Hg1 Mg2 S4 Zn1 (I-42m, tetragonal) was studied in HISS+SOC, where its calculated lowest direct bandgap equals 3.244 eV and its harmonic average of the effective mass of holes over crystal directions equals 0.531 m_0. The (010) surface plane of ordered Mg0.75Zn0.25O (Cm, monoclinic) (4.9 Å thick) was studied in HSE06 hybrid DFT, where its calculated lowest direct bandgap equals 3.980 eV. Within HSE06+D3, a freestanding sheet of In1 S3 Si1 (P-31m, trigonal) (3 layers thick) is found to have a calculated lowest direct bandgap of 2.848 eV. Ga3PAs2 (Cc) was studied in rSCAN, where its calculated lowest direct bandgap equals 1.377 eV. Within r2SCAN+SOC, Ag1 Al1 Te2 (Pmn21, orthorhombic) is found to have a calculated lowest direct bandgap of 0.414 eV. When Ag1 Al1 Te2 (I-42d) is measured, the band gap is 2.3 eV. A (001)-oriented slab of F1 N1 Sr2 (approx. thickness 13 Å, Br instead of the outermost F) was studied in HSE06 hybrid DFT, where its calculated lowest direct bandgap equals 2.110 eV. Within HSE06 hybrid DFT, the (100) surface plane of B1 H4 K1 (P42/nmc, tetragonal) (11.6 Å thick) is found to have a calculated lowest direct bandgap of 6.456 eV. Within r2SCAN+rVV10, the (110) surface plane of Pb4 S1 Se2 Te1 (P4/mmm, tetragonal) (12.3 Å thick) is found to have a calculated lowest direct bandgap of 0.981 eV. The (10-10) surface plane of Cd5 S2 Se4 Zn1 (P31m, trigonal) (12.6 Å thick) was studied in DFT (PBEsol), where its calculated lowest direct bandgap equals 1.420 eV. A (010)-oriented slab of Cd1 Mg1 Te3 Zn1 (about 9 Å thick, orientation given in the ordered crystal's axes, with sulfur in place of the outermost tellurium) was studied in vdW-DF-C09, where its calculated lowest direct bandgap equals 1.547 eV. Y2GeCl2 (R-3m) was studied in HSE06+D3, where its calculated lowest direct bandgap equals 1.105 eV. The (11-20) surface plane of Mg2 S4 Te1 Zn3 (R3m, rhombohedral) (3.9 Å thick) was studied in DFT (PBEsol), where its calculated lowest direct bandgap equals 2.696 eV. Within r2SCAN meta-GGA, the (100) surface plane of Bi1 Br1 Ca4 Te2 (I4/mmm, tetragonal) (9.4 Å thick) is found to have a calculated lowest direct bandgap of 1.516 eV. The (11-20) surface plane of Al1 Ge1 P1 (P3m1, trigonal) (9.8 Å thick) was studied in DFT-LDA, where its calculated lowest direct bandgap equals 0.461 eV. Within r2SCAN meta-GGA, the (010) surface of Sc2Te3 (C2/c) (12.2 Å film) is found to have a calculated lowest direct bandgap of 1.093 eV. Br6 Cs2 Ir1 Li1 (P-3m1, trigonal) was studied in HSE06 hybrid DFT, where its calculated lowest direct bandgap equals 3.235 eV.